Compound, Symmetry, System, Method, Remark, Result, experimental value
rhombohedral C2 Cr1 Ti1, R-3m, -0.75% biaxial strain in the (11-20) plane, AM05, -, electronic density of states near the Fermi level (within about 0.2 eV) 0.470 states/eV per atom; mean Fermi speed 2.953 10⁵ m/s, -
trigonal ordered Cd0.5Zn0.5S, P3m1, -, LDA, doubtful: it includes the strain energy of another functional's geometry, E − E(R3m) 1.42 meV/atom, -
hexagonal O2 Si1, P6_322, -, BLYP, -, calculated band gap 5.4 eV, "O2 Si1 (quartz, P3121): band gap = 9.0 eV (approximate)"
NaCl-type SnSe, -, -, r2SCAN, -, G_VRH 31.90 GPa; Young's modulus (Voigt–Reuss–Hill average) 79.93 GPa; elastic stiffness c11 137.1 GPa; elastic stiffness c12 12.35 GPa; elastic stiffness c44 19.65 GPa; isotropic Poisson ratio (VRH) 0.253, "SnSe (α, Pnma): shear modulus = 16 GPa, Young's modulus = 39 GPa, Poisson's ratio = 0.22"
monoclinic Hf3 Se5 Te3 Zr1, Pm, -4.5% biaxial strain in the (001) plane, PBE+D3(BJ), -, cell parameter a 6.232 Å; lattice constant b 3.619 Å; lattice parameter c 12.90 Å; density 8.015 g cm⁻³; mean NN distance 2.685 Å; minimum distance from Hf to its nearest neighbors 2.611 Å, -
Suzuki phase Na6MnCl8, -, +3% uniaxial strain along [110], r2SCAN+rVV10, -, magnetization M 0.3 μ_B/atom, -
CsCl-type LiAg, -, -, vdW-DF-C09, -, electronic density of states near the Fermi level (within about 0.2 eV) 0.287 states/eV per atom, -
trigonal Al2 C4 W3 Zr3, P-3m1, on the lattice of Ti3W3Al2C4, PBE, -, electronic density of states near the Fermi level (within about 0.4 eV) 0.313 states/eV per atom, -
InGa2AlO6, R3, -, PBEsol, -, effective mass of electrons 0.25 m0, -
Sb2Se2Te, -, sheet, LDA, without LO-TO splitting, highest optical phonon frequency at Γ 203 cm^-1, -
monoclinic ordered Ta1.6Nb0.4C, C2/m, -, r2SCAN, doubtful: it includes the strain energy of another functional's geometry, formation enthalpy -0.7 eV/atom, -
rhombohedral K1 Na1 Nb2 O6, R3m, +1.2% shear strain between [0001] and [1-100], PBE, -, effective mass of electrons 0.78 m0, -
hcp La, -, -1.2% uniaxial strain along [11-20], LDA, -, "electronic density of states near the Fermi level (within about 0.2 eV) 1.662 states/eV per atom; mean Fermi speed 4.018 10⁵ m/s; total energy per atom referenced to zero strain 0.303 meV/atom; σ (uniaxial, tension positive) -0.442 GPa", -
tetragonal Cu5 Ni1, P4/mmm, "+1% uniaxial strain along [100], other dimensions held", PBEsol, -, "electronic density of states near the Fermi level (within about 0.2 eV) 0.469 states/eV per atom; total energy per atom referenced to zero strain 0.808 meV/atom; σ (uniaxial, tension positive) 2.628 GPa", -
Sr2NCl, R-3m, -, SevenNet-0 (machine-learned potential), -, cell volume per atom 24 Å^3/atom, volume = 22.81 Å³/atom (diffraction)
monoclinic Cd1 Mg2 O4 Zn1, C2/m, -, PBE, doubtful: the cell isn't fully relaxed, cell volume per atom 11 Å^3/atom, -